1. ordered BaMg0.75Zn0.25 (space group P4/mmm), -1.2% equibiaxial strain in (001): GGA-PBEsol theoretical E_gap 0.0 eV
2. HfSi3C4 (space group Amm2), ordered, space group Imm2, 42% unlike pairs: HSE theoretical E_gap 1.8 eV
3. C28H26N4S4 (space group P-1), P = 1.5 GPa: r2SCAN+D3(BJ) theoretical E_gap 0.8 eV
4. WCo2Cu (space group I4/mmm): HSE12s theoretical E_gap 0.0 eV
5. B-tantalum pentoxide (space group C2/c): LMBJ theoretical E_gap 4.6 eV [expt.: Ta2O5 (phase not stated): band gap = 3.85 eV (crystalline)]
6. In6GaN7 (space group R3), under uniaxial strain of -2.4% in the [1-100] direction: HSE theoretical E_gap 0.7 eV
7. ScIn3C3 (space group P63/mmc): HISS theoretical E_gap 1.6 eV
8. Rh5GaAs (space group P4/mmm): rVV10 theoretical E_gap 0.0 eV
9. NbMnNi2 (space group I4/mmm), spins parallel: HSE theoretical E_gap 0.0 eV
10. Ag2CdSiS2Se2 (space group C2): HSE theoretical E_gap 1.8 eV
11. TiIr5 (space group F-43m), using the TiCo5 cell parameters: vdW-DF-cx theoretical E_gap 0.0 eV
12. NbRu4Al3 (space group Cmmm), -1.6% equibiaxial strain in (100): HSE theoretical E_gap 0.0 eV
13. La2AgP2O (space group C2/m): r²SCAN theoretical E_gap 0.4 eV
14. C12H7NO3 (space group P-1): DFT-LDA theoretical E_gap 2.0 eV
15. HfSn3S7Se (space group R3m): HSE theoretical E_gap 1.5 eV
16. HfTiMo2O10 (space group P-1), under uniaxial strain of +1.6% in the [001] direction: RS-DDH theoretical E_gap 4.4 eV
17. Mo2NiCo (space group P4/mmm), using the Mo2RhCo cell parameters: r2SCAN+rVV10 theoretical E_gap 0.0 eV
18. B11 TiAu (space group P4/nmm), -1.6% uniaxial strain along [001]: HSE theoretical E_gap 0.0 eV
19. CrO2Cl2 (space group P2_1): LC-ωPBE theoretical E_gap 9.1 eV
20. VHfS4 (space group I-4), spins alternating (110) planes: HSE theoretical E_gap 1.8 eV
21. ZrV2WN2 (space group P4mm): HSE12s theoretical E_gap 0.0 eV
22. ScInTe3 (space group Cmc2_1), under uniaxial strain of -3% in the [100] direction: HSE06+D3 theoretical E_gap 1.0 eV
23. CaAg6Pb2 (space group P4/mmm): r2SCAN+SOC theoretical E_gap 0.0 eV
24. ZnTe (space group P6422), -2% biaxial strain in the (10-10) plane: GW (G₀W₀@HSE06) theoretical E_gap 1.5 eV [expt.: unstrained ZnTe (F-43m): band gap = 2.2 eV (approximate)]
25. Sn3P4 (space group P-43m), +0.8% biaxial strain in the (111) plane: HSE theoretical E_gap 1.5 eV
26. ZnCdNbN3 (space group Cm): HSE theoretical E_gap 2.9 eV
27. Pd2As (space group Cmc2_1), -3.6% equibiaxial strain in (001): r²SCAN theoretical E_gap 0.0 eV [expt.: unstrained Pd2As (Fe2P type (C22), P-62m): band gap = 0 eV (a metal, no gap)]
28. Ta2Mn (space group I4/mmm): HSEsol+SOC theoretical E_gap 0.0 eV
29. Rb2KHg3Sb2 (space group R-3m): HSE theoretical E_gap 0.0 eV
30. Rb2CdZnF6 (space group Fm-3m): HSE theoretical E_gap 5.6 eV
31. Zn2GeO4 (space group R-3): AM05 theoretical E_gap 2.2 eV [expt.: band gap = 4.4 eV (powder, diffuse reflectance)]
32. Ti4MoWSe2Te10 (space group Cm), -2% uniaxial strain along [010]: HSE theoretical E_gap 0.0 eV